Computed values

When cubic AlCuIr [F-43m] is calculated with GGA-PBEsol, the lowest optical phonon at the zone centre (negative if imaginary) is 181.0 cm⁻¹.

When hexagonal dihafnium sulfide (Hf2S) [P6_3/mmc] (-0.75% isotropic strain within the (11-20) plane) is calculated with PET-MAD-S 1.6 (machine-learned potential), the energy relative to the unstrained cell is 1.325 meV/atom and the mean in-plane stress, positive in tension is -1.455 GPa.

When tetragonal BST50 (BaSrTi2O6) [I4mm] (+2% uniaxial strain parallel to [100]) is calculated with GGA-PBEsol, the mean electron effective mass is 0.57 electron masses.

We ran r²SCAN on a two-dimensional crystal of platinum(IV) sulfide (PtS2) (+1% in-plane biaxial strain) and found that its energy relative to the unstrained cell is 2.606 meV/atom and its mean in-plane stress, positive in tension is 1.200 N/m.

We ran GGA-PBE on tetragonal ordered Sn0.2Si0.8C [I-4m2] (under biaxial strain of +1.5% in the (100) plane, other dimensions fixed) and found that its calculated smallest direct gap is 1.174 eV.

We ran GGA-PBEsol on tetragonal barium orthotitanate (Ba2TiO4) [I4/mmm] (keeping the Ba2HfO4 lattice) and found that its calculated band gap is 1.68 eV.

When orthorhombic MoNbO5 [Amm2] is calculated with GGA-PBEsol, the lattice constant a is 3.796 Å, the lattice constant b is 3.830 Å, the lattice constant c is 12.87 Å, the density is 4.772 g/cm³, the mean distance to the nearest neighbour is 1.896 Å and the shortest distance from Mo to its first shell of neighbours is 1.898 Å.

We ran GGA-PBEsol on GeSi2O6 [C222] (+3% uniaxial strain along [001], other dimensions held) (remark: doubtful) and found that its hole mass (harmonic mean over directions) is 2.761 m_e and its energy relative to the unstrained cell is 6.276 meV/atom.

We ran GGA-PBEsol on tetragonal sodium tetrahydrogallate (NaGaH4) [P4_2/nmc] (remark: doubtful) and found that its mean distance to the nearest neighbour is 1.773 Å and its mean distance from the Ga site to its 4 nearest neighbours is 1.625 Å.

When rhombohedral MoTiLi2O6 [R-3] is calculated with DFT-LDA (remark: without LO-TO splitting), the highest zone-center phonon frequency is 886 cm⁻¹.

We ran MACE-MPA-0 (machine-learned potential) on Ga5SbP2As4 [R3] and found that its lowest optical phonon at the zone centre (negative if imaginary) is 46.82 cm⁻¹.

We ran MACE-MPA-0 (machine-learned potential) on tetragonal Zn3CoMnBe3 [P-4m2] (+1.5% [110]/[001] shear strain) and found that its energy relative to the unstrained cell is 0.763 meV/atom and its shear stress is 1.478 GPa.

We ran SCAN on orthorhombic MoTaN2 [Imm2] (remark: doubtful: it includes the strain energy of another functional's geometry) and found that its formation energy is -0.87 eV per atom.

When tetragonal ordered Hf0.25Zr0.75O2 [P-42m] (under biaxial strain of -3% in the (110) plane, other dimensions fixed) is calculated with GGA-PBEsol (remark: doubtful), the longest distance from Hf to its first shell of neighbours is 2.043 Å.

We ran GGA-PBE on α-silicon nitride [P31c] (under biaxial strain of +1% in the (0001) plane, other dimensions fixed) and found that its mean distance to the nearest neighbour is 1.749 Å, its shortest distance from N to its first shell of neighbours is 1.743 Å and its longest distance from N to its first shell of neighbours is 1.770 Å.

We ran GGA-PBE on trigonal Cu6SeS5 [P3m1] (under 4.5 GPa pressure) and found that its volume is 16.8 Å³ per atom.

When a sheet of TiPSe3 is calculated with GGA-PBEsol (remark: doubtful), the net magnetic moment is 0.20 μB per atom.

When Li2O [Fm-3m] (-1% biaxial strain in the (111) plane) is calculated with PET-MAD-S 1.6 (machine-learned potential), the energy relative to the unstrained cell is 1.095 meV/atom and the mean in-plane stress, positive in tension is -2.224 GPa.

When Co3Pd [P-6m2] is calculated with DFT-LDA, the net magnetic moment is 1.29 μB per atom.

We ran GFN1-xTB (tight binding) on tetragonal Si2C3 [I-4m2] and found that its volume is 10.0 Å³ per atom.

When tetragonal FeLiCs4Br8 [P4/mmm] (under biaxial strain of +4.5% in the (001) plane, other dimensions fixed) is calculated with PET-OMat-S (machine-learned potential), the energy relative to the unstrained cell is 7.993 meV/atom and the mean in-plane stress, positive in tension is 0.537 GPa.

When monoclinic ordered Sn0.0625Ge0.1875Si0.75 [Cm] is calculated with PET-MAD-S 1.6 (machine-learned potential), the bulk modulus is 80 GPa.

As measured, Bi2PrO4Cl (P4/mmm) has a = 3.918, c = 9.002 Å (diffraction). We ran GGA-PBEsol on tetragonal Bi2PrO4Cl [P4/mmm] and found that its density is 8.119 g/cm³, its mean distance to the nearest neighbour is 2.404 Å, its lattice constant a is 3.916 Å, its lattice constant c is 8.779 Å and its mean distance from the Cl site to its 20 nearest neighbours is 3.541 Å.

We ran GGA-PBE on trigonal ordered In0.5Ga0.5As [P3m1] (remark: without LO-TO splitting) and found that its highest zone-center phonon frequency is 233 cm⁻¹.

When cubic Al3YN4 [Pm-3m] is calculated with GGA-PBE, the volume is 10.5 Å³ per atom.

We ran rev-vdW-DF2 on Ge2BiAsTe5 [P3m1] (remark: doubtful: the gap is so narrow that the bands may be inverted) and found that its hole mass (harmonic mean over directions) is 0.059 m_e.

When tetragonal TiPbK2O4 [I-4m2] is calculated with MACE-MPA-0 (machine-learned potential), the lowest optical phonon at the zone centre (negative if imaginary) is -452.6 cm⁻¹.

We ran GGA-PBE on rhombohedral WNb2TaB4 [R3m] and found that its volume is 11.9 Å³ per atom.

We ran DFT-LDA on rhombohedral ReSTe [R3m] and found that its density of states within about 0.2 eV of the Fermi level is 0.775 states/eV per atom and its mean Fermi velocity is 3.053 10⁵ m/s.

We ran HSEsol on LaYNb2O8 [C2] (-1.5% uniaxial strain along [010]) and found that its calculated band gap is 5.21 eV.

When orthorhombic Sn4ZnMgO10 [Amm2] (under biaxial strain of +2% in the (001) plane, other dimensions fixed) is calculated with GGA-PBEsol, the energy relative to the unstrained cell is 9.550 meV/atom and the mean in-plane stress, positive in tension is 5.941 GPa.

We ran PBE+D3(BJ) on δ-gallium(II) selenide and found that its lowest optical phonon at the zone centre (negative if imaginary) is 12.83 cm⁻¹.